First-principles data

Compound; Symmetry; Method; Result; lab value
SrMo(PO4)2; P-1; r2SCAN+U; "average partial charge on strontium by Bader partitioning 1.71 e; average partial charge on molybdenum by Bader partitioning 2.40 e; average partial charge on phosphorus by Bader partitioning 3.86 e; average partial charge on oxygen by Bader partitioning -1.48 e"; -
Zn₄Ni₄Sc₃; Immm; DFT-r2SCAN; "interband part of Im ε(ω) at a photon energy of 3 eV 10; interband part of Im ε(ω) at a photon energy of 5 eV 5.6"; -
CuMgLaP₂; P3m1; DFT-r2SCAN; "B/G 1.73; longitudinal wave velocity 5.53 km s⁻¹; transverse acoustic velocity 3.16 km s⁻¹; average elastic wave velocity vm 3.51 km s⁻¹; Debye temperature θD 381 K; lower limit of lattice thermal conductivity 0.88 W/(m K)"; -
TlCaFeCl5; C2/c; r2SCAN+U+rVV10 shifted to the HSE06 gap; "refractive index at 589 nm at 19° to the c axis 1.79; index of refraction at 41° to the a-axis for a wavelength of 589 nm 1.81; index of refraction for b-polarized light (589 nm) 1.83"; -
C6H4CdN4S2; P21/m; r2SCAN+rVV10; "in-plane conduction-band effective mass 6.6 m₀; electron effective mass for density of states calculations 7.3 m₀; NC (300 K) 5e+20 cm⁻³; gap to the next-higher conduction band 0.00 eV; effective hole mass 2.3 m₀; effective hole mass in the layer plane 1.8 m₀"; -
Co2TiO4; Imma; r2SCAN+U; incompressibility 175 GPa; Co2TiO4 (alloy, Fd-3m): bulk modulus = 175.5 GPa (295 K, synchrotron X-ray diffraction in a diamond cell with neon)
AlPtPr; Pnma; DFT-r2SCAN; "shortest Pt–Al distance 2.60 Å; shortest Pr–Pt distance 2.94 Å"; -
Pa₂CdCeO₈; I4̄m2; DFT-r2SCAN; average volume per atom 13 Å^3/atom; -